Formula & Space group & Case & Method & Volume [Å³/atom] & experiment \\
\hline
La2Rh2AlSi & P4mm & - & AM05 & 21.2 & - \\
La2Au4ZnCd3 & C222, #21 & - & r2SCAN meta-GGA & 22.8 & - \\
Mo3RuN4 & P-3m1, #164 & - & DFT-LDA & 9.6 & - \\
NaBC & P6_3/mmc, #194 & - & TM & 9.4 & - \\
FeNi2Ge & Fm-3m & - & DFT (PBEsol) & 11.4 & - \\
HfTi2Se6 & R-3 & - & rVV10 & 23.6 & - \\
Cs2NiF5 & P4/mmm, #123 & [001] axis strained uniaxially by -1.2% & r2SCAN meta-GGA & 20.8 & - \\
H2HgNCl & Pmma, #51 & - & r2SCAN+D3(BJ) & 15.0 & - \\
TiB & P2_1/m, #11 & - & DFT (PBEsol) & 10.4 & TiB (Pnma): volume = 10.67 Å³/atom (diffraction) \\
TaNiCu4 & F-43m, #216 & - & HSE06 hybrid DFT & 12.5 & - \\
La2CaTiO6 & R-3, #148 & - & MS0 & 13.8 & - \\
Nb2AsP & Cm, #8 & - & r2SCANh & 16.6 & - \\
MgHf3N4 & Pm-3m, #221 & - & DFT-LDA & 10.9 & - \\
SnTaNbS4O2 & Cm, #8 & - & r2SCAN meta-GGA & 19.8 & - \\
InAl4SbAs4 & R3m, #160 & - & r2SCAN meta-GGA & 25.2 & - \\
CdO & P4_2/mnm, #136 & - & r2SCAN meta-GGA & 17.2 & CdO (Fm-3m): volume = 12.94 Å³/atom (diffraction) \\
CuGaI4 & I-4 & at 0.5 GPa & r2SCAN-L & 35.5 & CuGaI4 (I-4) at ambient pressure: volume = 35.91 Å³/atom (diffraction) \\
Sn6Si3Ge & R3m, #160 & [11-20] axis strained uniaxially by +1% & DFT (PBEsol) & 28.9 & - \\
Cd4SSe3 & Cm & - & HSE06 hybrid DFT & 28.1 & - \\
BaCaZn2Ge2 & P-3m1, #164 & - & HSEsol & 23.8 & - \\
Mo2RuRh3Si2 & I4mm, #107 & - & DFT (PBEsol) & 13.3 & - \\
TiAgZnGa & P4mm, #99 & - & HISS & 15.7 & - \\
SnSi3 & P3m1, #156 & at 2 GPa & AM05 & 22.8 & - \\
In2Ga4As3Sb3 & P3m1 & - & PET-OMat-S+D3(BJ) (machine-learned potential) & 27.7 & - \\
HfAsN & P4/nmm, #129 & - & r2SCAN meta-GGA & 16.6 & - \\
KLiS & P6_3/mmc, #194 & - & MACE-MPA-0 (machine-learned potential) & 23.4 & - \\
NaTlTe2 & P-6m2, #187 & - & r2SCAN meta-GGA & 36.1 & - \\
MoAl5 & Amm2, #38 & - & SCAN & 15.4 & MoAl5 (R-3c): volume = 15.47 Å³/atom (diffraction) \\
smithsonite (ZnCO3) & - & -2% biaxial strain parallel to (11-20) & PET-MAD-S 1.6 (machine-learned potential) & 9.1 & unstrained ZnCO3 (R-3c): volume = 9.39 Å³/atom (diffraction) \\
NiPt2Fe & P4/mmm, #123 & - & DFT (PBEsol) & 13.2 & - \\
CuAl3 & P-3m1, #164 & - & DFT (PBEsol) & 14.7 & - \\
NiAu3 & P4/mmm & - & DFT-LDA & 15.0 & - \\